| Compound | Space group | Case | experimental value | Method | Calculated smallest direct gap [eV] |
|---|---|---|---|---|---|
| TlHfS₂Cl | P2₁/m, monoclinic | +3% uniaxial strain along [010] | - | evGW@r2SCAN | 3.087 |
| hafnium(IV) selenide | R3̄m, rhombohedral | - | HfSe2 (1T, P-3m1): smallest direct gap 2.02 eV (reflectivity) | HISS | 2.659 |
| monoclinic aluminium niobate | C2/m, monoclinic | +2% biaxial strain in the (001) plane, other dimensions held | - | DFT-r2SCAN | 4.191 |
| Ba₃SrAu₂O₄Cl₂ | Cm, monoclinic | - | - | DFT-HSE06 | 3.563 |
| As2O3 | P31c | at 7.5 GPa | As2O3 (monoclinic, P21/c) at ambient pressure: band gap 4.0 eV | mTASK | 3.562 |
| Hf₃Si₄C₇ | R3m, rhombohedral | on the lattice of Ti3Si4C7 | - | DFT-r2SCAN | 1.181 |
| Ag₂AlF₅ | Immm, orthorhombic | - | - | CAM-B3LYP | 6.863 |
| In₃AlSb₄ | Pm, monoclinic | - | - | revPBE0 | 1.295 |